First-principles data

compound  space group  system  functional  result  observed
LiSrP  P63/mmc  gap: G0W0, wavelength: 589, thickness: 500  DFT-r2SCAN  calculated Kane energy parameter of the lowest vertical band-to-band transition 4.49 eV  -
Sm3Mg2N5S2  P4mm  -  r²SCAN+rVV10  mean atomic volume 17.0 A^3/atom  -
Zr2WCo3  R-3m  -  DFT-r2SCAN  mean atomic volume 15.1 A^3/atom  -
MgSnAsP  I212121  -  r²SCAN+rVV10  density ρ 3.97 g/cc; formation energy with respect to competing phases 3 meV/atom; cohesive energy 3.37 eV per atom  -
ScTi2CuB5  Cmcm  -  DFT-r2SCAN  bulk modulus K 203 GPa  -
WRe  Pm-3m  -  DFT-r2SCAN  E_form 0.06 eV per atom  -
Ca2EuCoO5  P4mm  -  DFT-r2SCAN  mean atomic volume 12.3 A^3/atom  -
cubic BiF3  -  compare: structure  RPBE  RPBE equilibrium volume 12.59 A^3/atom; E_form (GGA-RPBE) -1.982 eV per atom  volume 12.09 Å³/atom (295 K, diffraction), formation enthalpy -904 kJ/mol, or -2.34 eV/atom (cubic)
Fe(OH)3  P63  -  r²SCAN+rVV10  maximum on-site magnetic moment 3.91 μ_B; magnetic polarization J 0.00 T; energy change from FM to the most stable non-FM ordering -205 meV per magnetic atom  -
NbRhB  Pnma  -  DFT-r2SCAN  E_form -0.61 eV per atom  -
EuY3S4  Pmmm  -  DFT-r2SCAN  E_form -2.31 eV per atom  -
HfF4  I4/mmm  -  DFT-PBE  mean atomic volume 14.5 A^3/atom  HfF4 (C2/c): volume 11.89 Å³/atom (diffraction)
BaSrCo2O6  P-6m2  -  r²SCAN+U  mean atomic volume 12.6 A^3/atom  -
YPtCd2  Cmcm  -  DFT-r2SCAN  E_form -0.70 eV per atom  -
brucite-type Fe(OH)2  -  -  DFT-PBE  density ρ 3.46 g/cc; formation energy with respect to competing phases 180 meV/atom; cohesive energy 4.03 eV per atom  density 3.4 g/cm³ (given as specific gravity), cohesive energy 1918.9 kJ/mol (standard enthalpy of atomisation at 298 K)
Ba2CoBO5  P21  -  a learned potential, on a structure that the potential relaxed and DFT didn't  MLIP-relaxed volume (no DFT relaxation) 14.34 A^3/atom; energy of formation ΔEf from a machine-learned interatomic potential at the geometry optimized with that potential rather than DFT -2.596 eV per atom; ML-potential decomposition energy (negative if stable, structure relaxed by the potential and not by DFT) 57 meV/atom  -
L12 LuPt3  -  -  DFT-r2SCAN  density ρ 18.98 g/cc; cohesive energy 6.46 eV per atom; total DOS at the Fermi energy 0.74 per eV per atom  -
Ca2VO4  Cmce  -  r²SCAN+U  density ρ 3.90 g/cc; formation energy with respect to competing phases 10 meV/atom  -
Ca3La2GeSb3  P63/mcm  -  DFT-r2SCAN  E_form -1.03 eV per atom  -
ordered GaAs0.5P0.5  P3m1  -  r²SCAN with spin-orbit coupling  ΔE_valley (VBM, r2SCAN) 0.000 meV  -
Li2Ba2O3  I213  -  DFT-HSE06  magnetic moment 0.00 μ_B/atom  -
K2NaInP2  Ibam  -  HSEsol  calculated band-gap energy 1.84 eV  -
VCoAs  Pnma  -  DFT (LDA)  density ρ 8.53 g/cc; total DOS at the Fermi energy 1.13 per eV per atom  -
Mn5Ga3  P4/mmm  -  DFT-r2SCAN  magnetic moment 0.00 μ_B/atom  -
CrCl  P4/nmm  transition: Néel  r²SCAN+U fit to orders, mean field  mean-field Néel temperature T_N from energy mapping 1088 K  -
AcMgAgP2  P3m1  -  DFT-r2SCAN  magnetic moment 0.00 μ_B/atom  -
LiPaO3  P63/mmc  -  DFT-r2SCAN  calculated minimum direct band gap 3.73 eV  -
corundum-type Cr2O3  -  -  r²SCAN+U  magnetic moment 0.00 μ_B/atom  -
Sr2TeO5  C2/m  -  DFT-PBE  mean atomic volume 14.3 A^3/atom  -
TiNb2Br7  I4/mmm  -  r²SCAN+D4  E_form -1.15 eV per atom  -
W3NiB3  Cmcm  -  DFT-r2SCAN  mean atomic volume 10.3 A^3/atom  -
FeRuCl6  P312  -  r²SCAN+U+rVV10  magnetic moment 0.00 μ_B/atom  -